Computed values

Task: estimate the r²SCAN+rVV10 result for La2GeBi in Cmcm.
Answer: theoretical band gap 0.00 eV

Task: estimate the r2SCAN result for BaAu2ZnGa in I-4m2.
Answer: theoretical band gap 0.00 eV

Task: estimate the HSE06 result for Co2NiSi in Fm-3m.
Answer: theoretical band gap 0.00 eV

Task: estimate the HSE06 result for CuCrTiS4 in Cm.
Answer: theoretical band gap 0.60 eV

Q: What does HSE06 give for RbLi2CeBr6 in R-3?
A: The theoretical band gap is 4.83 eV.

Q: What does HSE06 give for CsPaOsO6 in Imma?
A: The theoretical band gap is 0.82 eV.

Task: estimate the HSE06 result for C2PCl9 in R-3m.
Answer: theoretical band gap 4.70 eV

Q: What does HSE06 give for NaBa3PaO6 in R-3c?
A: The theoretical band gap is 5.45 eV.

Task: estimate the HSE06 result for tetragonal BiOI in P4/nmm.
Answer: theoretical band gap 2.33 eV
Experiment gives it a band gap of 1.71 eV (powder, optical absorption edge).

Q: What does HSE06 give for RbPuIrO6 in C2/m?
A: The theoretical band gap is 0.00 eV.

Q: What does HSE06 give for AlSiPS in P3m1?
A: The theoretical band gap is 1.70 eV.

Task: estimate the r2SCAN result for MgZrIrGa in F-43m.
Answer: theoretical band gap 0.00 eV

Task: estimate the r²SCAN+U result for Sr2CrSnO6 in P4/mmm.
Answer: theoretical band gap 0.68 eV

Task: estimate the HSE06 result for Pa4CmO10 in R-3m.
Answer: theoretical band gap 0.00 eV

Task: estimate the HSE06 result for Sr3Au2Sn in P4/mmm.
Answer: theoretical band gap 0.00 eV

Task: estimate the HSE06 result for Cs3Au2Br7 in I4/mmm.
Answer: theoretical band gap 0.00 eV